Simulation summary

compound	symmetry	system	functional	remark	result	lab value
MoWTe4	-	sheet, -0.75% biaxial strain in its plane	HSE06@PBE	-	VBM depth below vacuum 4.9 eV	-
Ba2 La1 O6 Ru1	C2/m	-	LDA	doubtful: it includes the strain energy of another functional's geometry	ΔE (vs. P-1 phase) 0.04 meV atom⁻¹	-
Pb3 Si1	P3m1	-	PBE+D3	-	theoretical energy gap 0.0 eV	-
Cl1 P1 Zr1	P-4m2	under 0.5 GPa pressure	PBEsol	-	a 4.429 Å; c 6.333 Å; theoretical density 4.215 g/cc; average distance from each atom to its closest neighbor 2.608 Å; smallest first-neighbour distance of chlorine 2.593 Å; longest Cl bond length in the first coordination shell 3.223 Å	-
Cu3 Ga1 N1	Pm-3m	-	LDA	-	DOS near EF (about ±0.2 eV) 0.369 states/eV per atom	-
Hg6 S7 Zn1	I-4m2	-	LDA	-	heat of formation -0.3 eV atom⁻¹	-
Co1 Mn1 Pd3 Pt3	P-4m2	under uniaxial strain of -2.4% in the [001] direction	PBEsol	-	magnetic moment 0.9 Bohr magnetons per atom	-
ordered Sn0.0625Ge0.0625Si0.875	P-42m	-	GFN1-xTB (tight binding)	-	bulk modulus 83 GPa	-
Cd1 O4 Sn3	Pmm2	under 6 GPa pressure	PBE+D3(BJ)	doubtful	DOS near EF (about ±0.2 eV) 0.116 states/eV per atom	-
In3As2Sb	P3m1	-	PBEsol	-	theoretical density 5.629 g/cc; average distance from each atom to its closest neighbor 2.663 Å; a 4.407 Å; c 10.81 Å; ⟨d⟩ from the In site to its 4 NNs 2.701 Å	-
Sr2ScReO6	Fm-3m	+2.25% biaxial strain in the (001) plane	r²SCAN	-	DOS near EF (about ±0.2 eV) 0.283 states/eV per atom	-
Al1 As2 Ga3 N2	Cmm2	biaxial ε∥ = -1%, (001) plane	PBEsol	-	DOS near EF (about ±0.2 eV) 0.151 states/eV per atom; elastic strain energy 1.337 meV atom⁻¹; average of the two in-plane principal stresses (tension taken as positive) -1.321 GPa	-
T′-La2PdO4	I4/mmm	under 2 GPa pressure	r²SCAN	-	mean atomic volume 15 Å3/atom	La2PdO4 (I4/mmm) at ambient pressure: volume = 14.82 Å³/atom (diffraction)
Al1 Ga2 In1 O6	Cm	-	MACE-MPA-0 (machine-learned potential)	-	bulk modulus 142 GPa	-
β-Si3N4	P63/m	+4.5% shear strain between [11-20] and [1-100]	GLLB-SC	-	direction-averaged hole mass mh (harmonic mean) 1.243 m_e	-
C1 Hf1 N2 Nb2	C2/m	-	PBE	-	DOS near EF (about ±0.4 eV) 0.332 states/eV per atom	-
Ge1 O6 Pb1 Si1	P2	in the SnGeSiO6 lattice	optB88-vdW	doubtful	direction-averaged hole mass mh (harmonic mean) 4.005 m_e	-
Hf1 O8 Si3	Immm	-	PBE	-	theoretical energy gap 3.7 eV	-
AuCu3-type ThSn3	-	-	r²SCAN	without LO-TO splitting	highest Γ-point phonon frequency 132 cm⁻¹	-
N1 Nb1	P6_3mc	-	PBE	-	mean atomic volume 13 Å3/atom	N1 Nb1 (Fm-3m): volume = 10.52 Å³/atom (diffraction)
tetragonal PbTiO3	P4mm	+2% biaxial strain in the (001) plane, other dimensions held	B3LYP	-	theoretical energy gap 3.3 eV	-
Al2 Ga3 In1 N6	Cm	uniaxial [010] strain of +2%, laterally clamped	PBEsol	-	theoretical energy gap 1.7 eV	-
Au1 Br4 Ga1	C2/m	-	PBE+D3(BJ)	-	Voigt–Reuss–Hill shear modulus 7.40 GPa; VRH-averaged elastic modulus E 18.82 GPa; νH 0.273	-
Ba1 Bi1 Sr1	Imm2	biaxial ε∥ = -1.2%, (100) plane	PBE	-	longest Bi bond length in the first coordination shell 3.804 Å; strain perpendicular to the (100) plane 0.656 %	-
Al2 La1 O6 Ti1	P4/nbm	-	PBEsol	-	magnetic moment 0.1 Bohr magnetons per atom	-
Co1 Mo2 Ni1 P2	P-62m	biaxial ε∥ = -1%, (0001) plane	MACE-MPA-0 (machine-learned potential)	-	elastic strain energy 2.514 meV atom⁻¹; average of the two in-plane principal stresses (tension taken as positive) -3.414 GPa	-
ordered Ta0.25Nb0.75N	R-3m	under 1.5 GPa pressure	r²SCAN	-	a 3.105 Å; c 30.65 Å; theoretical density 10.04 g/cc; average distance from each atom to its closest neighbor 2.190 Å	-
pyrite-type PtSb2	-	-	PBEsol	-	theoretical density 10.80 g/cc; average distance from each atom to its closest neighbor 2.678 Å; a 6.462 Å; ⟨d⟩ from the Sb site to its 4 NNs 2.711 Å	density = 10.964 g/cm³ (300 K), a = 6.44 Å (pyrite type)
CeLaH4	R-3m	-	r²SCAN	-	magnetic moment 0.2 Bohr magnetons per atom	-
CdCuPb2O4	I4mm	-	r2SCAN+rVV10	-	heat of formation -1.0 eV atom⁻¹	-
Cd1 O10 Sn4 Zn1	Amm2	biaxial ε∥ = +2%, (010) plane	r²SCAN	-	mean atomic volume 14 Å3/atom	-
CaSnHf2O6	P4/mmm	-	r²SCAN	-	theoretical minimum direct band gap 3.266 eV	-